tetragonal ZrOS (No. 129), -2% uniaxial deformation along [110] | PET-OMAD-S (machine-learned potential) | lowest q = 0 optical phonon frequency ν_opt (minus sign if imaginary) 161.3 cm⁻¹
CsCl-type MgPd (Pm-3m), +3% uniaxial strain along [001] | PET-MAD-S 1.6 (machine-learned potential) (remark: without LO-TO splitting) | highest-frequency Γ mode without LO–TO splitting 244 cm⁻¹
WS3 (No. 221), +4.5% isotropic strain within the (001) plane | optB88-vdW | calculated band gap 0.0 eV
Ni (Fm-3m), -0.75% uniaxial strain along [110] | GGA-PBEsol | total magnetic moment per atom 0.7 Bohr magnetons per atom [experiment: unstrained Ni (Fm-3m): saturation moment per atom = 0.604 μB (extrapolated to 0 K)]
GeSn7 (No. 215), under uniaxial strain of +1.6% in the [110] direction, other dimensions fixed | GFN1-xTB (tight binding) | strain energy 2.466 meV per atom | σ (uniaxial, tension positive) 1.416 GPa
Sr4Mn6WO16 (No. 119) | PBE+U | volume 17 Å³ per atom
CaS2 (I4/mmm) | PBE+D4 | lowest q = 0 optical phonon frequency ν_opt (minus sign if imaginary) -26.00 cm⁻¹
FeCoPt2 (I-4m2) | GGA-PBE | density of electronic states g(E) within roughly 0.2 eV on either side of the Fermi level 0.898 states/eV per atom | mean Fermi speed 2.811 10⁵ m/s | spin polarisation in the vicinity of the Fermi level -54.74 % | largest single-site spin moment (m_max) 2.957 μB | Drude plasma energy ħω_p averaged over directions 4.951 eV | in-plane Drude plasma frequency 4.812 eV
WSSe (No. 164) | GFN1-xTB (tight binding) | arithmetic mean of the Voigt and Reuss shear moduli 35.96 GPa | Young's modulus (Voigt–Reuss–Hill average) 89.05 GPa | elastic stiffness constant C11 194.4 GPa | elastic stiffness constant C12 32.29 GPa | elastic stiffness constant C13 15.52 GPa
ZrS2 (No. 164), -1.5% isotropic strain within the (0001) plane | r2SCAN meta-GGA (remark: doubtful: it includes the strain energy of another functional's geometry) | strain energy 18.03 meV per atom
Ir2Co3 (No. 71), -0.75% isotropic strain within the (001) plane | r2SCAN meta-GGA | total magnetic moment per atom 1.2 Bohr magnetons per atom
InSb (No. 59), -1% uniaxial deformation along [010] | GGA-PBE | volume 28 Å³ per atom [experiment: unstrained InSb (F-43m): volume = 33.85 Å³/atom (diffraction)]